First-principles data

Formula, Space group, System, lab value, Functional, Remark, Result
orthorhombic Nb3Ru, Cmcm, "+3% biaxial strain parallel to (001), zero out-of-plane strain", -, PBEsol, -, DOS within ~0.2 eV of EF 0.626 states/eV per atom; strain energy per atom 39.89 meV per atom; mean biaxial stress (tension positive) 12.82 GPa
trigonal IrSeF, P3m1, fixed IrSF cell, -, HSE06+D3, -, elastic constant C33 62.10 GPa; elastic constant C44 21.61 GPa; Poisson's ratio from the Hill-averaged bulk and shear moduli 0.312
orthorhombic Ti3TaCo4Si4, Pmm2, -, -, PBEsol, -, DOS within ~0.4 eV of EF 0.837 states/eV per atom
Na2BeGeAs2, P3m1, -, -, HSE06, -, theoretical smallest valence-to-conduction band gap at the same k-point 1.726 eV; median of the optical transition energies 4.144 eV
tetragonal Ru3CoPtNi, P4mm, -, -, AM05, -, net magnetic moment μ 0.18 μB/atom
orthorhombic Mg2Pb3S3Se2, Imm2, "(001) biaxial strain, ε = +1%", -, r2SCAN, -, electron effective mass m* 0.29 m_e
tetragonal Zr4GaSi, I422, at 1.5 GPa, -, LDA, -, DOS within ~0.2 eV of EF 0.775 states/eV per atom
trigonal Ti2Pt3S3Se7, P3m1, fixed Zr2Pt3S3Se7 cell, -, LDA, -, theoretical band gap 0.00 eV
hcp Hf, P6_3/mmc, -, -, PET-OMat-S (machine-learned potential), without LO-TO splitting, maximum zone-center phonon frequency (no LO-TO splitting) 97 cm⁻¹
BaCd2Al, Cmcm, -, -, MACE-MPA-0 (machine-learned potential), -, formation enthalpy -0.22 eV atom⁻¹
Ta4V2Ge5, Ibam, -, -, PET-OMat-S (machine-learned potential), -, polycrystalline shear modulus in the Voigt-Reuss-Hill approximation 88.19 GPa; Young's modulus (Voigt–Reuss–Hill average) 227.0 GPa; Poisson's ratio from the Hill-averaged bulk and shear moduli 0.287; longitudinal wave speed cL in a polycrystal 5.083 km s⁻¹; polycrystalline transverse sound velocity 2.779 km s⁻¹; θD from elastic constants 368.3 K
monoclinic Sc2InAgSe4, P2/m, -, -, SG4, -, atomic volume 22.4 Å³ per atom
cubic CaSiO3 perovskite, -, at 6 GPa, -, r2SCAN, -, electron effective mass m* 0.40 m_e
orthorhombic CuAu3Ag2In4Sn2, Fmm2, -, -, vdW-DF-C09, -, theoretical band gap 0.00 eV
hexagonal NbCo2, P6_3/mmc, [0001] axis strained uniaxially by -0.5%, unstrained NbCo2 (Fd-3m): volume = 12.95 Å³/atom (diffraction), HSE06, doubtful, atomic volume 13.5 Å³ per atom
Sr6CTeCl6, P4/mmm, -, -, GAM, -, polycrystalline shear modulus in the Voigt-Reuss-Hill approximation 17.62 GPa; Young's modulus (Voigt–Reuss–Hill average) 44.11 GPa; elastic constant C11 66.61 GPa; elastic constant C12 10.20 GPa; elastic constant C13 11.12 GPa; elastic constant C33 68.66 GPa